formula; symmetry; case; method; remark; result; experiment
As4BeGe2Zn; I-42m; -; r2SCAN+rVV10; -; "crystal density 5.18 g/cc; E_hull (compound itself excluded from the hull) 14 meV per atom; cohesive energy Ec 3.46 eV per atom"; -
Al5Co2Ti; I4/mmm; -; r²SCAN; -; minimum anti-site pair energy 1.83 eV; -
BaCdOTe; P4/nmm; -; HSE06+D3; -; computed electronic band gap 0.37 eV; -
Pb3SnTe4; P4/mmm; (310) surface; r2SCAN+rVV10; -; surface energy per unit area 0.39 J m⁻²; -
Lu3Pd; Pnma; neutral V(Pd) center, Pd-rich; r²SCAN; -; formation energy E_f 2.59 eV; -
NTi; -; -; r²SCAN; -; cell volume per atom 9.5 Å^3/atom; volume 9.51 Å³/atom (diffraction)
Mg2SnSiAs4; I-4; (102) surface; r2SCAN+rVV10; -; surface energy per unit area 0.83 J m⁻²; -
Bi16CrO56Ti15; P-1; -; r²SCAN; -; "crystal density 7.41 g/cc; E_hull (compound itself excluded from the hull) 43 meV per atom; cohesive energy Ec 5.41 eV per atom"; -
Ba5Ta4O15; P-3m1; (0001) surface; HSE06, as a correction to r2SCAN; -; "EA (HSE06) 1.27 eV; IP (HSE06, most stable facet) 5.91 eV"; -
O12Rb3U4; Im-3m; -; a search for hops corrected in HSE06 (with a learned potential, which alone relaxed some or all structures); here with no correction for the supercell's size; Em(V_O) along the lowest-barrier path (HSE06) 0.88 eV; -
BiS2Sc4; Cmcm; -; r²SCAN; -; magnetization M 0.00 μ_B/atom; -
Cd8P32Si16Zn7Zr; I-4; -; r²SCAN; -; "crystal density 3.70 g/cc; cohesive energy Ec 3.56 eV per atom"; -
As2O11Ti4; C2/c; -; HSE06; -; "Nv*K* (electrons, HSE06) 2.7; effective mass m* of electrons along the axis of smallest mass from the HSE06 hybrid functional 0.59 m_0; HSE06 conduction-band effective mass in the heavy-mass direction 20.03 m_0; minimum same-k energy spacing from the lowest conduction band to the next near the conduction band minimum in HSE06 0.00 eV; assured electron complexity factor (HSE06) 2.4; assured electron density-of-states effective mass (HSE06) 2.42 m_0"; -
CaMgPb; Pnma; -; r2SCAN+rVV10; -; "modulus of rigidity (G) 32 GPa; Young's modulus 77 GPa"; -
Li3NdTe3; R-3; -; HSE06; 4f levels left out; "computed Eg (direct) 2.79 eV; computed energy gap including spin-orbit interaction 2.10 eV"; -
LuNaO6Ti2 (110) surface; Pmn21; -; r²SCAN; -; surface energy per unit area 1.30 J m⁻²; -
NbTa6 (14-50) surface; R-3; -; r2SCAN+rVV10; -; surface energy per unit area 2.82 J m⁻²; -
CdMg5S6; C2/m; -; r2SCAN+rVV10; -; compression modulus 82 GPa; -
KMgSb; P4/nmm; -; r²SCAN; -; cell volume per atom 31.9 Å^3/atom; volume 31.65 Å³/atom (diffraction)
Ba2S4Si (001) surface; Pnma; -; r²SCAN; -; IP 4.73 eV; -
Ga8RhY2; P4/mmm; -; RPBE; −0.18 eV on another face; E_ads(N) from RPBE 0.03 eV; -
LaP7; P21/c; Ca(La) center; r2SCAN, against HSE06's band edges; -; "donor ionization energy ΔED from the conduction band edge 1.15 eV; acceptor charge transition level referenced to the VBM 0.29 eV; ionization energy of the deepest defect level, measured from the nearer band edge 0.29 eV"; -
CO3Tl2; C2/m; -; r2SCAN+rVV10; -; formation energy per atom -1.24 eV per atom; formation enthalpy -700 kJ/mol (298 K)
Ca5Rh; Pnma; -; r²SCAN; -; formation energy per atom -0.21 eV per atom; -
Mo2N7Sr5; P-1; -; r2SCAN+rVV10; -; formation energy per atom -1.16 eV per atom; -
B4DyMo; Pbam; -; r2SCAN+rVV10; -; formation energy per atom -0.71 eV per atom; -
Sr2PbO4; Pbam; -; HSE06; -; computed electronic band gap 2.67 eV; optical gap 1.75 eV (roughly, at room temperature, by diffuse reflectance, on a powder)
AgF48Hf8Zn7; P-1; -; r²SCAN; the magnetic order is undecided; magnetization M 0.02 μ_B/atom; -
AlGe2Mo5; I4/mcm; -; r²SCAN; -; cell volume per atom 15.1 Å^3/atom; -
Al2SiTe; I-42d; -; r2SCAN+rVV10; -; formation energy per atom -0.18 eV per atom; -
Cu4Sc3Si4 (121) surface; Immm; -; RPBE; -; E_ads(O) from RPBE -1.72 eV; -
Ba5OS4; I4; -; r²SCAN; -; compression modulus 43 GPa; -